Computed values

According to r2SCAN, NbTaVC2 (space group R3m) has a mean atomic volume of 11.9 Å^3/atom. At the PBE level, B2 RuGa (pressurized to 3 GPa) shows a theoretical bandgap energy of 0.00 eV. According to LDA, boron nitride (BN) (space group P$\bar{6}$m2) (-1.5% (0001) biaxial strain) has an energy difference ΔE with respect to the unstrained lattice of 14.54 meV atom⁻¹ and a mean biaxial stress (tension positive) of -19.13 GPa. At the revPBE+D3(BJ) level, zincblende cadmium(II) telluride (-1.5% (001) biaxial strain) shows an energy difference ΔE with respect to the unstrained lattice of 1.725 meV atom⁻¹ and a mean biaxial stress (tension positive) of -0.548 GPa. Experimentally, Ti3Al (P63/mmc) at ambient pressure has a volume of 16.72 Å³/atom (300 K, diffraction). At the PET-OMAD-S (machine-learned potential) level, D019 trititanium aluminide (pressurized to 4.5 GPa) shows a mean atomic volume of 15.5 Å^3/atom. At the PBE level, IrCu (space group P-6m2) shows a heat of formation of 0.15 eV atom⁻¹. When LaNbO4 (C2/c) is measured, the bulk modulus is 111 GPa (high-pressure study to 3.3 GPa). According to PBEsol, fergusonite lanthanum orthoniobate (space group C2/c) (pressurized to 12 GPa) has a bulk modulus K of 187 GPa. According to AM05, CdZn2S3 (space group P3m1) has an electron band mass of 0.15 m₀.